formula, space group, system, theory, remark, result, observed
2H-tin disulfide, P3̄m1, "(0001) biaxial strain, ε = +2.4%", GW (G0W0@PBE), -, theoretical minimum direct band gap 1.881 eV, "unstrained SnS2 (CdI2 type (C6), P-3m1): smallest direct gap 2.88 eV (direct transition, optical absorption)"
CdNiPCl, I-4m2, -, MACE-MPA-0 (machine-learned potential), without LO-TO splitting, highest Γ-point phonon frequency 361 cm⁻¹, -
Ca3ZnO4, P4/mmm, -, GGA-PBEsol, without LO-TO splitting, highest Γ-point phonon frequency 603 cm⁻¹, -
B₃BiAsSb, P3m1, -, GGA-PBEsol, -, directional harmonic mean hole mass ⟨1/mh*⟩⁻¹ 0.195 m₀; modulus of rigidity (Hill average) 84.00 GPa; isotropic Young's modulus in the Voigt–Reuss–Hill (VRH) scheme 198.7 GPa; C11 223.6 GPa; C12 48.97 GPa, -
CdMg4S4Te, R3m, -1% biaxial strain in the (0001) plane, GGA-PBE, -, strain energy per atom 1.546 meV per atom; mean in-plane stress σ∥ (positive = tensile) -0.918 GPa, -
WMoS4, R3m, +2.25% biaxial strain in the (0001) plane, GFN1-xTB (tight binding), -, electron band mass 0.79 m₀, -
magnesium lanthanum lutetium oxide (MgLaLuO₄), I4mm, -, TPSS, -, theoretical VBM–CBM gap 3.0 eV, -
magnesium indium aluminum oxide (MgInAlO₄), Imma, -, GGA-PBEsol, -, first-shell Al bond distance (max.) 1.991 Å, -
Na₂CdSiO₄, C222₁, -, DFT-LDA, doubtful: it includes the strain energy of another functional's geometry, enthalpy of formation -2.4 eV per atom, -
CuCl, P4/nmm, -, optB88-vdW, -, V/N 19 Å3/atom, CuCl (P63mc): volume 21.25 Å³/atom (diffraction)
niobium disulfide (NbS₂), -, 2D slab, GGA-PBEsol, -, enthalpy of formation -1.1 eV per atom, -
titanium tantalum carbide (TiTaC₂), P4/mmm, -, MACE-MPA-0 (machine-learned potential), -, V/N 11 Å3/atom, -
Al₂SeS, P6̄m2, lattice parameters set to Ga₂SeS values, HSE06@PBE, -, theoretical VBM–CBM gap 1.7 eV, -
LaMn2Si2, I4/mmm, +4.5% uniaxial strain along [110], GGA-PBE, -, cell length a 4.100 Å; c 10.40 Å; mass per unit volume 5.796 g/cm3; nearest-neighbor distance averaged over all atoms 2.550 Å; distance from manganese to the closest atom in its first coordination shell 2.403 Å; first-shell Mn bond distance (max.) 2.403 Å, "unstrained LaMn2Si2 (I4/mmm): a = 4.108, c = 10.685 Å (diffraction)"
lead zirconium titanium oxide (Pb₃ZrTi₂O₉), Cmmm, -, LAK, doubtful, directional harmonic mean hole mass ⟨1/mh*⟩⁻¹ 0.540 m₀, -
HfTi2VO8, Cm, -, GGA-PBE, -, V/N 13 Å3/atom, -